DFT results

Within GGA-PBEsol, NiAs-type aluminum arsenide is found to have a heat of formation of -0.26 eV per atom. Experimentally, AlAs (F-43m) has a formation enthalpy of -120 kJ/mol (298 K, thermochemical tables). Within M05, BiGaBa in P3m1 is found to have a computed bandgap of 0.90 eV. Within MS-PBEl, Ag3Cu2Sc in Imm2 is found to have a mean density of states in a window of roughly ±0.4 eV centred on EF of 0.531 states/eV per atom. Within PET-OMat-S (machine-learned potential), CoTiGe in Pnma is found to have a Voigt–Reuss–Hill shear modulus of 73.30 GPa, a polycrystalline Young's modulus (Hill) of 190.1 GPa, a highest Γ-point phonon frequency of the simulation cell of 308.8 1/cm, a polycrystalline Poisson's ratio ν (Hill average) of 0.296, a longitudinal wave speed cL in a polycrystal of 5.951 km s⁻¹ and a S-wave velocity of the polycrystalline material of 3.201 km s⁻¹. Within HISS, Hf4ZrTiN2 in Cmmm (2 + 2 superlattice) is found to have a volume of 17.0 Å^3/atom. Sr2Sb2O4BrCl in P-1 (2 + 2 superlattice) was studied in MACE-MPA-0 (machine-learned potential), where its bulk modulus B equals 35 GPa. Within AM05, YHf2N3 in P-3m1 (remark: doubtful: it includes the strain energy of another functional's geometry) is found to have a heat of formation of -2.06 eV per atom. Within r²SCAN, Pt2TiSc3 in P4/mmm is found to have a heat of formation of -0.84 eV per atom. MnFeCo6Ga4 in Cmmm (1 + 1 superlattice) was studied in WC, where its computed bandgap equals 0.00 eV. USbAsO6 in Cm (periodic 1/1 multilayer) was studied in r2SCAN+D3(BJ), where its harmonic average of the effective mass of holes over crystal directions equals 1.104 m_e. ordered Zr0.5Ti0.5Mn2 in F-43m was studied in GGA-PBEsol, where its heat of formation equals -0.26 eV per atom. Bi4Sn4RbCs3 in Cm was studied in MACE-MPA-0 (machine-learned potential), where its heat of formation equals -0.28 eV per atom. Within optPBE-vdW, BaNi2Ga in R-3m (remark: doubtful: it includes the strain energy of another functional's geometry) is found to have a heat of formation of -0.35 eV per atom. Within MACE-MPA-0 (machine-learned potential), AlGa3Sr in I4mm is found to have a bulk modulus B of 42 GPa. Within r²SCAN, Rh5Ru5Cr2 in Pmmm (periodic 1/1 multilayer) is found to have a mean density of states in a window of roughly ±0.4 eV centred on EF of 1.104 states/eV per atom. Within EAM (force field), Pt2CoFe3 in P2/m is found to have a volume of 12.2 Å^3/atom.